{"compound": "rocksalt InSb", "space_group": "Fm-3m, cubic", "method": "r²SCAN", "cell parameter a [angstrom]": 6.088, "theoretical density [g/cc]": 6.964, "average nearest-neighbor distance [angstrom]": 3.044, "minimum distance from In to its nearest neighbors [angstrom]": 3.044, "first-shell In bond distance (max.) [angstrom]": 3.044, "experiment": "InSb (cubic, F-43m): density = 5.775 g/cm³ (300 K)"}
{"compound": "O10Ta3V", "space_group": "Pm, monoclinic", "system": "-1% isotropic strain within the (001) plane", "method": "GGA-PBE", "cell parameter a [angstrom]": 3.888, "b lattice parameter [angstrom]": 3.779, "lattice constant c [angstrom]": 12.94, "theoretical density [g/cc]": 6.585, "average nearest-neighbor distance [angstrom]": 1.866, "minimum distance from V to its nearest neighbors [angstrom]": 1.611}
{"compound": "O8Ru3W", "space_group": "C2/m, monoclinic", "method": "GGA-PBEsol", "cell parameter a [angstrom]": 9.481, "b lattice parameter [angstrom]": 5.643, "lattice constant c [angstrom]": 4.738, "theoretical density [g/cc]": 8.059, "average nearest-neighbor distance [angstrom]": 1.942, "lattice parameter β (conventional cell) [degrees]": 90.44}
{"compound": "cubic LaTiO3", "space_group": "Pm-3m", "system": "at 4 GPa", "method": "GGA-PBEsol", "cell parameter a [angstrom]": 3.882, "theoretical density [g/cc]": 6.664, "average nearest-neighbor distance [angstrom]": 2.102, "mean bond length between the La site and its 12 nearest neighbours [angstrom]": 2.745, "experiment": "LaTiO3 (Pm-3m) at ambient pressure: a = 3.92 Å (diffraction)"}
{"compound": "AlN", "space_group": "F-43m", "system": "+2.25% biaxial strain in the (111) plane", "method": "GGA-PBEsol", "cell parameter a [angstrom]": 4.432, "theoretical density [g/cc]": 3.130, "average nearest-neighbor distance [angstrom]": 1.901, "minimum distance from N to its nearest neighbors [angstrom]": 1.901, "first-shell N bond distance (max.) [angstrom]": 1.925, "ε_zz (z normal to the (111) plane) [%]": -0.812, "experiment": "unstrained AlN (P63mc): density = 3.3 g/cm³ (ceramic, AlN > 97%); unstrained AlN (zincblende, F-43m): a = 4.38 Å (298 K)"}
{"compound": "ordered GaSe0.25S0.75", "space_group": "P3m1, trigonal", "system": "+1% isotropic strain within the (0001) plane", "method": "PBE+D3(BJ)", "cell parameter a [angstrom]": 3.669, "lattice constant c [angstrom]": 15.46, "theoretical density [g/cc]": 4.182, "average nearest-neighbor distance [angstrom]": 2.385, "minimum distance from S to its nearest neighbors [angstrom]": 2.364, "first-shell S bond distance (max.) [angstrom]": 2.366}
{"compound": "H2CdO2", "space_group": "P-3m1", "system": "-2.4% biaxial strain in the (0001) plane", "method": "PBE+D3(BJ)", "cell parameter a [angstrom]": 3.468, "lattice constant c [angstrom]": 4.677, "theoretical density [g/cc]": 4.991, "average nearest-neighbor distance [angstrom]": 1.242, "minimum distance from O to its nearest neighbors [angstrom]": 0.975, "first-shell O bond distance (max.) [angstrom]": 0.975, "experiment": "unstrained H2CdO2 (CdI2 type, P-3m1): a = 3.48, c = 4.67 Å; unstrained H2CdO2 (P-3m1): density = 4.79 g/cm³ (given as specific gravity)"}
{"compound": "Ag3Pd3Sn2", "space_group": "Pmm2, orthorhombic", "system": "+3% isotropic strain within the (001) plane", "method": "GGA-PBE", "cell parameter a [angstrom]": 4.878, "b lattice parameter [angstrom]": 6.105, "lattice constant c [angstrom]": 4.869, "theoretical density [g/cc]": 10.08, "average nearest-neighbor distance [angstrom]": 2.824, "minimum distance from Sn to its nearest neighbors [angstrom]": 2.810}
{"compound": "PtTe4V", "space_group": "P2/m, monoclinic", "system": "-3% isotropic strain within the (001) plane", "method": "PBE+D3(BJ)", "cell parameter a [angstrom]": 5.478, "b lattice parameter [angstrom]": 3.720, "lattice constant c [angstrom]": 7.080, "theoretical density [g/cc]": 8.716, "average nearest-neighbor distance [angstrom]": 2.684, "minimum distance from Te to its nearest neighbors [angstrom]": 2.670}
{"compound": "Li7TaO6", "space_group": "R3", "method": "LDA", "cell parameter a [angstrom]": 5.444, "lattice constant c [angstrom]": 14.41, "theoretical density [g/cc]": 4.383, "average nearest-neighbor distance [angstrom]": 1.886, "minimum distance from O to its nearest neighbors [angstrom]": 1.827, "first-shell O bond distance (max.) [angstrom]": 2.050}
{"compound": "ferroelectric LiO3Ta", "space_group": "R3c, rhombohedral", "system": "ε_[11-20] = -0.75%, uniaxial", "method": "GGA-PBE", "cell parameter a [angstrom]": 5.186, "lattice constant c [angstrom]": 13.95, "theoretical density [g/cc]": 7.264, "average nearest-neighbor distance [angstrom]": 1.946, "minimum distance from Ta to its nearest neighbors [angstrom]": 1.918, "first-shell Ta bond distance (max.) [angstrom]": 2.100, "experiment": "unstrained LiO3Ta (R3c): density = 7.5 g/cm³ (single crystal); unstrained LiO3Ta (rhombohedral perovskite, R3c): a = 5.153, c = 13.78 Å"}
{"compound": "AgSbTe2", "space_group": "R-3m", "method": "GGA-PBEsol", "cell parameter a [angstrom]": 4.279, "lattice constant c [angstrom]": 20.39, "theoretical density [g/cc]": 7.471, "average nearest-neighbor distance [angstrom]": 2.965, "experiment": "a = 4.295, c = 21.073 Å (neutron powder diffraction); AgSbTe2 (Fm-3m): density = 7.12 g/cm³ (composition possibly Ag19Sb29Te52)"}
{"compound": "CLi2Sr2Te", "space_group": "Pmn2_1, orthorhombic", "system": "ε_[100] = -0.8%, uniaxial", "method": "GGA-PBEsol", "cell parameter a [angstrom]": 4.077, "b lattice parameter [angstrom]": 7.522, "lattice constant c [angstrom]": 8.491, "theoretical density [g/cc]": 4.192, "average nearest-neighbor distance [angstrom]": 2.524, "minimum distance from Te to its nearest neighbors [angstrom]": 2.765}
{"compound": "CdI2-type RhTe2", "system": "+1.2% isotropic strain within the (0001) plane", "method": "GGA-PBEsol", "cell parameter a [angstrom]": 3.954, "lattice constant c [angstrom]": 5.231, "theoretical density [g/cc]": 8.395, "average nearest-neighbor distance [angstrom]": 2.643, "minimum distance from Rh to its nearest neighbors [angstrom]": 2.643, "first-shell Rh bond distance (max.) [angstrom]": 2.643, "experiment": "unstrained RhTe2 (CdI2 type, P-3m1): a = 3.92 Å (high-temperature phase); unstrained RhTe2 (P-3m1): density = 8.26 g/cm³ (X-ray density)"}
{"compound": "MoS4Zr", "space_group": "P-6m2, hexagonal", "method": "PBE+D3(BJ)", "cell parameter a [angstrom]": 3.336, "lattice constant c [angstrom]": 12.02, "theoretical density [g/cc]": 4.521, "average nearest-neighbor distance [angstrom]": 2.484, "minimum distance from Zr to its nearest neighbors [angstrom]": 2.524, "first-shell Zr bond distance (max.) [angstrom]": 2.524}
{"compound": "Ni2Ta2O7", "space_group": "Ima2", "method": "PBE+U", "cell parameter a [angstrom]": 7.253, "b lattice parameter [angstrom]": 10.76, "lattice constant c [angstrom]": 7.554}
{"compound": "F6LiPt", "space_group": "R-3, rhombohedral", "method": "GGA-PBEsol", "remark": "doubtful", "cell parameter a [angstrom]": 5.012, "experiment": "a = 4.975 Å (single crystal, 100 K, single-crystal X-ray diffraction)"}
{"compound": "LaLuRu6Sn4", "space_group": "P6/mmm, hexagonal", "system": "external pressure of 3 GPa", "method": "GGA-PBEsol", "cell parameter a [angstrom]": 5.621, "lattice constant c [angstrom]": 8.242, "theoretical density [g/cc]": 10.27, "average nearest-neighbor distance [angstrom]": 2.723, "mean bond length between the Sn site and its 6 nearest neighbours [angstrom]": 2.623}
{"compound": "Bi2FeO6Sc", "space_group": "R3, rhombohedral", "system": "-0.5% isotropic strain within the (0001) plane", "method": "GGA-PBEsol", "cell parameter a [angstrom]": 5.615, "lattice constant c [angstrom]": 14.13, "theoretical density [g/cc]": 7.935, "average nearest-neighbor distance [angstrom]": 2.057, "minimum distance from O to its nearest neighbors [angstrom]": 1.951, "first-shell O bond distance (max.) [angstrom]": 2.470}
{"compound": "GeHfO8Si2", "space_group": "I-4m2, tetragonal", "method": "GGA-PBE", "cell parameter a [angstrom]": 6.459, "lattice constant c [angstrom]": 6.042, "theoretical density [g/cc]": 5.735, "average nearest-neighbor distance [angstrom]": 1.718}
{"compound": "ordered Mg0.5Zn0.5O", "space_group": "R-3m, rhombohedral", "system": "-1% isotropic strain within the (0001) plane", "method": "LDA", "cell parameter a [angstrom]": 2.944, "lattice constant c [angstrom]": 14.54, "theoretical density [g/cc]": 5.555, "average nearest-neighbor distance [angstrom]": 2.077, "minimum distance from Zn to its nearest neighbors [angstrom]": 2.108, "first-shell Zn bond distance (max.) [angstrom]": 2.108}
{"compound": "ordered FeS0.5Se0.5", "space_group": "P4/nmm, tetragonal", "system": "-1.5% isotropic strain within the (001) plane", "method": "rev-vdW-DF2", "remark": "doubtful", "cell parameter a [angstrom]": 3.546, "lattice constant c [angstrom]": 10.63, "theoretical density [g/cc]": 5.532, "average nearest-neighbor distance [angstrom]": 2.230, "minimum distance from S to its nearest neighbors [angstrom]": 2.163, "first-shell S bond distance (max.) [angstrom]": 2.163}
{"compound": "O2Si", "space_group": "P6_222, hexagonal", "system": "external pressure of 2.5 GPa", "method": "GGA-PBE", "cell parameter a [angstrom]": 5.093, "lattice constant c [angstrom]": 5.590, "theoretical density [g/cc]": 2.383, "average nearest-neighbor distance [angstrom]": 1.625, "minimum distance from O to its nearest neighbors [angstrom]": 1.625, "first-shell O bond distance (max.) [angstrom]": 1.625, "experiment": "O2Si (β-quartz, P6222) at ambient pressure: a = 5, c = 5.5 Å, density = 2.53 g/cm³"}
{"compound": "molybdomenite (O3PbSe)", "system": "ε_[100] = -0.5%, uniaxial", "method": "rev-vdW-DF2", "cell parameter a [angstrom]": 4.500, "b lattice parameter [angstrom]": 5.574, "lattice constant c [angstrom]": 6.622, "theoretical density [g/cc]": 6.970, "average nearest-neighbor distance [angstrom]": 1.892, "minimum distance from Se to its nearest neighbors [angstrom]": 1.720, "experiment": "O3PbSe (P21/m): a = 4.544, b = 5.514, c = 6.634 Å (single crystal, single-crystal X-ray diffraction, on the paper's own axes); unstrained O3PbSe (molybdomenite, monoclinic, P21/m): density = 7.07 g/cm³ (directly measured density)"}